{"compound": "BaBe2P2", "space_group": "I4/mmm", "method": "DFT (LDA)", "remark": "doubtful: it includes the strain energy of another functional's geometry", "formation energy per atom [eV atom⁻¹]": -0.76}
{"compound": "Ba4H4ICl3", "space_group": "I4mm", "method": "SCAN+rVV10", "formation energy per atom [eV atom⁻¹]": -1.79}
{"compound": "Zr4CuGaC2", "space_group": "P-6m2", "method": "hybrid DFT (HSE06)", "remark": "doubtful: it includes the strain energy of another functional's geometry", "formation energy per atom [eV atom⁻¹]": -0.66}
{"compound": "In2Al", "space_group": "C2/m", "method": "DFT (LDA)", "remark": "doubtful: it includes the strain energy of another functional's geometry", "formation energy per atom [eV atom⁻¹]": 0.11}
{"compound": "HfNbW2C4", "space_group": "Pmm2", "method": "DFT (PBEsol)", "formation energy per atom [eV atom⁻¹]": -0.35}
{"compound": "SrCa5Ga4As8", "space_group": "C2", "method": "hybrid DFT (HSE06)", "formation energy per atom [eV atom⁻¹]": -0.96}
{"compound": "Sr3BeN2O", "space_group": "P4/mmm", "method": "RPA@r²SCAN", "formation energy per atom [eV atom⁻¹]": -1.53}
{"compound": "Ag3AsO4", "space_group": "R3c", "experimental value": "Ag3AsO4 (P-43n): formation enthalpy = -634 kJ/mol (powder, 298 K, tabulated standard enthalpy)", "method": "DFT (r2SCAN)", "formation energy per atom [eV atom⁻¹]": -0.75}
{"compound": "Y3Sc2AlN6", "space_group": "P4/mmm", "method": "DFT (PBEsol)", "formation energy per atom [eV atom⁻¹]": -1.63}
{"compound": "PtNiCuAl3", "space_group": "P4mm", "method": "DFT (LDA)", "formation energy per atom [eV atom⁻¹]": -0.66}
{"compound": "TiAu4", "space_group": "I4/m", "method": "BEEF-vdW", "formation energy per atom [eV atom⁻¹]": -0.23}
{"compound": "Ta3NbAs4O4", "space_group": "P1", "method": "DFT (PBEsol)", "formation energy per atom [eV atom⁻¹]": -1.30}
{"compound": "Ta2Hf2Ru", "space_group": "I4/mmm", "method": "MACE-MPA-0 (machine-learned potential)", "formation energy per atom [eV atom⁻¹]": -0.15}
{"compound": "CuHg2GaTe2S2", "space_group": "C2", "method": "hybrid DFT (HSE06)", "formation energy per atom [eV atom⁻¹]": -0.38}
{"compound": "ScAl2CNO", "space_group": "R-3m", "method": "r²SCAN+rVV10", "formation energy per atom [eV atom⁻¹]": -1.86}
{"compound": "InGa3As2Sb2", "space_group": "R3m", "method": "DFT (PBEsol)", "formation energy per atom [eV atom⁻¹]": -0.14}